DFT results

optB88-vdW predicts that YLaRu2Sn2 [P4mm] (remark: doubtful: it includes the strain energy of another functional's geometry) has a formation energy of -0.51 eV/atom.

HSE12s gives Cs3RbTlBr5 [P1] a transverse speed of sound in a polycrystal of 1.197 km/s and an elastic Debye temperature of 111.2 K.

As measured, RbNaS (P4/nmm) has a volume of 27.78 Å³/atom (diffraction). vdW-DF predicts that RbNaS [P4/nmm] has a volume of 29.7 Å³/atom.

DFT-HSE06 predicts that O5Sc2Ti [Cmc21] has a formation energy of -3.45 eV/atom.

r2SCAN+SOC predicts that Ag2BaPd [R-3m] has a volume of 26.0 Å³/atom.

BLYP predicts that CaIn4Sb2 [C2/m] has a density of states within about 0.4 eV of the Fermi level of 0.476 states/eV per atom.

When unstrained CuO2Y (phase not stated) is measured, the optical gap is 3.5 eV. B3LYP gives delafossite CuO2Y [R-3m] ((0001) plane strained biaxially by +2.4%) a theoretical band gap of 4.38 eV.

DFT-PBEsol gives Au2TeY2 [P-6m2] a lowest optical phonon at the zone centre (negative if imaginary) of 42.02 cm⁻¹.

Measurements on Nb3Sn (Pm-3n) find a volume of 18.64 Å³/atom (diffraction). DFT-r2SCAN predicts that A15 Nb3Sn has a volume of 18.7 Å³/atom.

DFT-r2SCAN gives AsGe4Sb3Sr2 [Cm] a bulk modulus of 42 GPa.

DFT-r2SCAN predicts that Al3Ir4Mo [P4/mmm] has a density of 13.97 g/cm³, a mean distance to the nearest neighbour of 2.635 Å, a lattice constant a of 4.047 Å, a lattice constant c of 6.860 Å and a mean distance from the Ir site to its 8 nearest neighbours of 2.653 Å.

DFT (LDA) gives K2Na2MgZn3P4 [Fmm2] (+3% uniaxial strain along [100]) a theoretical band gap of 0.90 eV.